Computed values

Sr₂YTaO₆ (I4/m)
functional: hybrid DFT (HSE06)
calculated band gap: 5.5 eV
expt.: Sr2YTaO6 (P21/c): optical gap = 4.7 eV (at room temperature, from the onset of optical absorption)

Ba₂Pb₃O₈ (C2/m)
functional: hybrid DFT (HSE06)
calculated band gap: 2.5 eV

BaSr₂Ti₂O₇ (I4/mmm)
functional: r2SCAN with the gap of HSE06, with independent particles
film's extinction coefficient k at 532 nm: 0.00
film's refractive index n at 532 nm: 2.23

1T-SnSe2 (P-3m1)
functional: perturbation theory (r2SCAN)
electronic permittivity, as AMSET was given it: 9.2